PET-MAD-S 1.6 (machine-learned potential) run on HgZn₄S₃Se₂ in Cm finished: G_Hill = 27.09 GPa, polycrystalline Young's modulus (Hill) = 71.23 GPa, Voigt-Reuss-Hill Poisson ratio ν_VRH = 0.315, isotropic aggregate V_P = 4.306 km/s, shear sound speed (polycrystalline) = 2.239 km/s, elastic Debye temperature θ_D = 266.2 K
PET-MAD-S 1.6 (machine-learned potential) run on tantalum niobium tungsten selenide (Ta₂NbWSe₈) in P1̄ finished: G_Hill = 58.38 GPa, polycrystalline Young's modulus (Hill) = 137.4 GPa
CHGNet 0.3.0 (machine-learned potential) run on cubic lead zirconate finished: G_Hill = 41.22 GPa, polycrystalline Young's modulus (Hill) = 114.6 GPa, C11 = 267.6 GPa, C12 = 127.4 GPa, C44 = 28.46 GPa, Voigt-Reuss-Hill Poisson ratio ν_VRH = 0.390 [lab value: C11 212.3 GPa (cubic perovskite, single crystal, paraelectric phase, about 151 K above the antiferroelectric transition, Brillouin light scattering), C44 62.6 GPa (cubic perovskite, single crystal, paraelectric phase, close to the antiferroelectric transition temperature, Brillouin light scattering)]
SevenNet-l3i5 (machine-learned potential) run on lanthanum gadolinium copper oxide (LaGdCuO₄) in Cmcm finished: G_Hill = 49.26 GPa, polycrystalline Young's modulus (Hill) = 130.3 GPa, ω_max(Γ) of the simulation cell = 559.6 cm⁻¹, ΔE vs. I4mm order = 3.502 meV atom⁻¹
PET-OMAD-S (machine-learned potential) run on K₄PI in R3̄m (remark: doubtful: differences from other cells or methods may come from unequal k-meshes, smearings or other settings) finished: G_Hill = 7.32 GPa, polycrystalline Young's modulus (Hill) = 17.56 GPa, C11 = 22.10 GPa, C12 = 7.53 GPa, C13 = 3.72 GPa, C33 = 15.86 GPa
DFT (PBEsol) run on Mg2SSe in P3m1 finished: G_Hill = 16.08 GPa, polycrystalline Young's modulus (Hill) = 43.77 GPa, C11 = 76.64 GPa, C12 = 45.06 GPa, C13 = 39.24 GPa
MACE-MPA-0 (machine-learned potential) run on aluminum tantalum niobium oxide (Al₂TaNbO₈) in C2 (remark: doubtful) finished: G_Hill = 55.86 GPa, polycrystalline Young's modulus (Hill) = 153.0 GPa, Voigt-Reuss-Hill Poisson ratio ν_VRH = 0.370, isotropic aggregate V_P = 6.556 km/s, shear sound speed (polycrystalline) = 2.980 km/s, elastic Debye temperature θ_D = 463.8 K
PET-OMAD-S (machine-learned potential) run on Cs₂TiBrI₅ in I4mm finished: G_Hill = 6.61 GPa, polycrystalline Young's modulus (Hill) = 16.83 GPa, C11 = 23.22 GPa, C12 = 5.00 GPa, C13 = 9.14 GPa, C33 = 18.06 GPa
revPBE run on CdSnAs₂ (cadmium tin arsenide) in P4̄m2 finished: G_Hill = 21.25 GPa, polycrystalline Young's modulus (Hill) = 55.41 GPa, energy per atom referenced to the I4̄2d structure = 27.62 meV atom⁻¹, Voigt-Reuss-Hill Poisson ratio ν_VRH = 0.304, isotropic aggregate V_P = 3.822 km/s, shear sound speed (polycrystalline) = 2.029 km/s [lab value: CdSnAs2 (I-42d): Young's modulus 75 GPa, transverse speed of sound 2.06 km/s]
DFT (PBE) run on In₂PAs in Cm (remark: doubtful) finished: G_Hill = 26.82 GPa, polycrystalline Young's modulus (Hill) = 68.96 GPa, Voigt-Reuss-Hill Poisson ratio ν_VRH = 0.285, calculated Vickers hardness (empirical relation) = 4.050 GPa, isotropic aggregate V_P = 4.236 km/s, shear sound speed (polycrystalline) = 2.321 km/s
PW91 run on HgTe (mercury telluride) in F4̄3m finished: G_Hill = 11.94 GPa, polycrystalline Young's modulus (Hill) = 32.76 GPa, C44 = 17.88 GPa, shear sound speed (polycrystalline) = 1.266 km/s, elastic Debye temperature θ_D = 128.0 K [lab value: shear modulus 14.7 GPa, Young's modulus 39.4 GPa (290 K, Hill average from single-crystal stiffnesses), C44 21.1 GPa (single crystal), Debye temperature 141 K (sphalerite)]
SevenNet-0 (machine-learned potential) run on Mn₆SnGeC₂ in P4/mmm finished: G_Hill = 41.93 GPa, polycrystalline Young's modulus (Hill) = 117.8 GPa, C11 = 309.5 GPa, C12 = 172.2 GPa, C13 = 148.6 GPa, C33 = 310.6 GPa
PET-OMAD-S (machine-learned potential) run on magnesium zinc telluride (MgZnTe₂) in R3m finished: G_Hill = 15.49 GPa, polycrystalline Young's modulus (Hill) = 41.21 GPa, C11 = 64.13 GPa, C12 = 29.04 GPa, C13 = 26.48 GPa, C33 = 72.18 GPa
PET-MAD-S 1.6 (machine-learned potential) run on lithium barium strontium hydride (Li₂BaSrH₆) in P4/mmm finished: G_Hill = 44.43 GPa, polycrystalline Young's modulus (Hill) = 95.34 GPa, C11 = 87.53 GPa, C12 = 13.17 GPa, C13 = 11.13 GPa, C33 = 88.90 GPa
MACE-MPA-0 (machine-learned potential) run on monoclinic HfO2 in P21/c finished: G_Hill = 92.18 GPa, polycrystalline Young's modulus (Hill) = 240.6 GPa, Voigt-Reuss-Hill Poisson ratio ν_VRH = 0.305, isotropic aggregate V_P = 5.757 km/s, shear sound speed (polycrystalline) = 3.050 km/s, elastic Debye temperature θ_D = 446.3 K [lab value: shear modulus 109.2 GPa (powder, sonic resonance at room temperature), Young's modulus 246 GPa (monoclinic, ceramic, 298 K), Debye temperature 484 K (polycrystal, from elastic constants, from sonic-resonance elastic moduli); HfO2 (phase not stated): Poisson's ratio 0.2]
MACE-MPA-0 (machine-learned potential) run on scandium gallium aluminum nitride (ScGaAl₂N₄) in Pm finished: G_Hill = 76.53 GPa, polycrystalline Young's modulus (Hill) = 197.8 GPa, Voigt-Reuss-Hill Poisson ratio ν_VRH = 0.292, isotropic aggregate V_P = 8.128 km/s, shear sound speed (polycrystalline) = 4.406 km/s, elastic Debye temperature θ_D = 642.4 K